Computed values

LaPtGe [P63/mmc] was studied in DFT-PBE, where its computed band-gap energy equals 0.0 eV. Measurements on LaPtGe (tI12 (LaPtSi type), I41md) find a band gap of 0 eV (a metal, no gap). AlSrSbTe₄ [No. 14] was studied in DFT-r2SCAN, where its calculated density equals 5.04 g/cm3, its formation energy with respect to competing phases equals 29 meV/atom and its energy of cohesion equals 3.25 eV atom⁻¹. MoVNaO₆ [No. 8] was studied in r²SCAN+U, where its calculated density equals 3.81 g/cm3 and its formation energy with respect to competing phases equals 2 meV/atom. Within DFT-r2SCAN, NiRhHg4 [P4/mmm] is found to have a cell volume per atom of 20 Å³/atom. Within DFT-PBE, MnCoGe2 [Pmn21] is found to have a total magnetic moment per atom of 0.7 μB per atom. Ni₅Co₁₂Y₂ [No. 160] was studied in DFT-PBEsol, where its cell volume per atom equals 12 Å³/atom. double perovskite In₂MnNiO₆ was studied in r²SCAN+U, where its ΔHf equals -1.8 eV atom⁻¹. Within DFT-HSE06, AlYTe₃ [No. 160] is found to have a computed smallest direct gap of 1.25 eV. Within DFT-PBE, PaSr₂P₂ [No. 166] is found to have a calculated density of 4.98 g/cm3, a formation energy with respect to competing phases of 78 meV/atom, an energy of cohesion of 4.43 eV atom⁻¹ and a total DOS at the Fermi energy of 1.23 per eV per atom. K2PdAs2 [Cmcm] was studied in DFT-PBE, where its cell volume per atom equals 29 Å³/atom. CrLaSrO₄ [No. 107] was studied in DFT-r2SCAN, where its bulk elastic modulus equals 157 GPa. Li₄Fe₅P₆O₂₄ [No. 2] was studied in DFT-r2SCAN, where its calculated density equals 3.31 g/cm3, its formation energy with respect to competing phases equals 28 meV/atom and its energy of cohesion equals 5.24 eV atom⁻¹. Within DFT-PBE, Pd₂RhHf₂Si₂ [No. 55] is found to have a bulk elastic modulus of 177 GPa. Within DFT-r2SCAN, CsClO₄ [No. 137] is found to have a computed band-gap energy of 6.5 eV. Within the RPA on formation and cohesion (on PBEsol's orbitals), marcasite-type RuSb₂ [No. 58] is found to have a random-phase-approximation (RPA) formation energy of -0.32 eV atom⁻¹ and a cohesive energy in the random-phase approximation of 4.29 eV atom⁻¹. Experimentally, it has a formation enthalpy of -50.4 kJ/mol, or -0.174 eV per atom (give or take 0.016, by direct synthesis calorimetry). KYF4 [I41/amd] was studied in optB86b-vdW, where its ΔHf equals -3.8 eV atom⁻¹. CaLuRu4Ge4 [P4/mmm] was studied in DFT-r2SCAN, where its ΔHf equals -0.6 eV atom⁻¹. FeCoSr₄N₄ [No. 8] was studied in DFT-r2SCAN, where its maximum atomic magnetic moment μ_max equals 2.46 μ_B, its saturation magnetisation μ_0M_s equals 0.00 T and its energy by which FM order is favored over the best competing order equals -179 meV per magnetic atom. Na2NiSe2 [Cmc21] was studied in DFT-r2SCAN, where its ΔHf equals -0.9 eV atom⁻¹. Within DFT-PBE, YO(OH) [P21/m] is found to have a cell volume per atom of 11 Å³/atom. TmOs3B2 [P6/mmm] was studied in DFT-PBE, where its calculated density equals 15.78 g/cm3, its formation energy with respect to competing phases equals 76 meV/atom and its total DOS at the Fermi energy equals 0.47 per eV per atom. ScO(OH) [Cmc21] was studied in DFT-r2SCAN, where its ΔHf equals -2.8 eV atom⁻¹. In experiments on ScO(OH) (orthorhombic), the formation enthalpy is -1093.3 kJ/mol (298 K). Within r²SCAN+rVV10, Cr₂RbSbTe₂ [No. 194] is found to have a ΔHf of -0.6 eV atom⁻¹. Mn₂Ba₂Sb₂O [No. 194] was studied in DFT-r2SCAN, where its maximum spin polarization of the current over all directions equals 0.0 %, its maximum altermagnetic splitting ΔE_max equals 0.00 eV, its average altermagnetic spin splitting equals 0.000 eV and its stabilization energy of the best altermagnetic state over the best non-altermagnetic state equals -40.5 meV per magnetic atom.